Simulation summary

Task: estimate the r2SCAN+U result for Li3Mg2Cr3O8 (space group F222).
Answer: net magnetic moment 0.0 μB/atom

Task: estimate the r2SCAN+U result for Li3Co2O5 (space group C2).
Answer: calculated band gap 1.4 eV

Task: estimate the PBE result for Eu4O3Br2 (space group No. 164).
Answer: net magnetic moment 3.1 μB/atom

Task: estimate the r2SCAN+rVV10 result for Rb2TeS2 (space group No. 44).
Answer: volume 31 Å³/atom

Experimentally, TbMg2 (P63/mmc) has a volume of 26.26 Å³/atom (diffraction).
Task: estimate the PBE result for TbMg2 Laves phase.
Answer: volume 26 Å³/atom

Task: estimate the r2SCAN linear response, Monte Carlo result for K2CuFeF6 (potassium copper iron fluoride) (space group No. 225) (transition: Néel).
Answer: Néel temperature by linear response 22 K

Task: estimate the r2SCAN result for Sr2BiH (strontium bismuth hydride) (space group No. 123).
Answer: density 5.08 g/cm³, energy above competing phases 98 meV/atom and cohesive energy 2.94 eV/atom

Q: What does r2SCAN give for Si3H3OBr7·2H2O (space group No. 1)?
A: The volume is 23 Å³/atom.